First-principles data

revPBE run on YSc4In3N8 (Pm), (001) plane strained biaxially by +2% finished: hole mass (harmonic mean over directions) = 0.516 m_e
r2SCAN run on TaBiP2O10 (Pm) (remark: doubtful: it includes the strain energy of another functional's geometry) finished: formation energy = -1.68 eV/atom
PBEsol run on Sr2HfTiN4 (C2/m) finished: volume = 13.3 Å³/atom
PBEsol run on hexagonal close-packed Ru, (0001) plane strained biaxially by +0.5% finished: lowest optical phonon at the zone centre (negative if imaginary) = 195.8 cm⁻¹
r2SCAN run on Co4C2AsCl (P-6m2) finished: volume = 10.8 Å³/atom
PBEsol run on ordered Cd0.5Hg0.5S (R3m), uniaxially strained by +1% along [11-20] finished: calculated band gap = 0.00 eV
PBE run on BiFeO2S (P4mm), +1.5% uniaxial strain along [110] finished: lattice constant a = 3.840 Å, lattice constant c = 5.637 Å, density = 6.570 g/cm³, mean distance to the nearest neighbour = 2.136 Å, shortest distance from Bi to its first shell of neighbours = 2.373 Å, longest distance from Bi to its first shell of neighbours = 2.373 Å
PBEsol run on Ti7V (P-6m2) finished: volume = 16.2 Å³/atom
PBEsol run on Ge3Sn2SiN8 (Pm), uniaxially strained by +3% along [100] finished: lattice constant a = 8.416 Å, lattice constant b = 3.145 Å, lattice constant c = 8.221 Å, density = 5.233 g/cm³, mean distance to the nearest neighbour = 1.838 Å, shortest distance from Ge to its first shell of neighbours = 1.828 Å
PBE+D3(BJ) run on ordered InSe0.5S0.5 (R3m), pressure: 2 GPa finished: lowest optical phonon at the zone centre (negative if imaginary) = 43.30 cm⁻¹
r2SCAN run on MoSiC2 (P3m1) (remark: doubtful) finished: density of states within about 0.2 eV of the Fermi level = 0.258 states/eV per atom
PW91 run on Zn3SSeTe (P3m1) finished: lowest optical phonon at the zone centre (negative if imaginary) = 31.42 cm⁻¹
PBEsol run on PdAuGe2 (Pmn2_1) finished: volume = 17.3 Å³/atom
optB88-vdW run on HfSSe (P3m1) finished: bulk modulus = 39 GPa
PBEsol run on ordered Sn0.1Si0.4Ge0.5 (I-4m2), uniaxially strained by -1% along [110] finished: volume = 22.4 Å³/atom
PBE run on KGdIr2Se6 (P4/mmm) finished: lattice constant a = 4.824 Å, lattice constant c = 10.29 Å, density = 7.316 g/cm³, mean distance to the nearest neighbour = 2.659 Å, shortest distance from Se to its first shell of neighbours = 2.382 Å, longest distance from Se to its first shell of neighbours = 3.411 Å
PBEsol run on ordered Sc0.5In0.5N (R-3m), (0001) plane strained biaxially by +0.75% finished: energy relative to the unstrained cell = 1.688 meV/atom, mean in-plane stress, positive in tension = 3.213 GPa
HSE06@PBE run on InGaSeTe (R3m), +3% biaxial strain in (0001), no Poisson relaxation (remark: doubtful: the gap is so narrow that the bands may be crossed or inverted) finished: calculated smallest direct gap = 0.049 eV
LDA run on MnFeCoSi (F-43m), on the lattice of RuFeCoSi finished: density of states within about 0.2 eV of the Fermi level = 0.988 states/eV per atom, mean Fermi velocity = 1.518 10⁵ m/s, spin polarisation near the Fermi level = 45.31 %, largest spin moment on one atom = 2.401 μB; vs experimental value: unstrained MnFeCoSi (F-43m): ordered moment = 2.22 μB (polycrystal, for Mn, 295 K, XMCD sum rules)
r²SCAN+D4 run on In3As2Sb (P1) (remark: doubtful: it includes the strain energy of another functional's geometry) finished: formation energy = -0.31 eV/atom
PBE+D3(BJ) run on BaPb3 (R-3m) finished: volume = 34.2 Å³/atom
LDA run on In2GaAlO6 (P-6m2) finished: calculated smallest direct gap = 2.186 eV
PBEsol run on MgZn6O7 (R3m), (0001) plane strained biaxially by +2% finished: hole mass (harmonic mean over directions) = 0.502 m_e, energy relative to the unstrained cell = 6.937 meV/atom, mean in-plane stress, positive in tension = 4.822 GPa
GLLB-SC run on ordered Mg0.5Zn0.5O (R-3m), (0001) plane strained biaxially by -2% finished: hole mass (harmonic mean over directions) = 1.231 m_e